Simulation summary

Q: What does a hybrid's calculation of manganese's light (HSE06 ΔSCF on r2SCAN+U's structure, scaled to measurement) give for In2CaF8 (C2/m)?
A: The Mn²⁺ emission energy is 2.3 eV.

Task: estimate the a hybrid's calculation of manganese's light (HSE06 ΔSCF on r2SCAN+U's structure, scaled to measurement) result for Ca6ZrO8 (Fm-3m).
Answer: Mn²⁺ emission energy 2.102 eV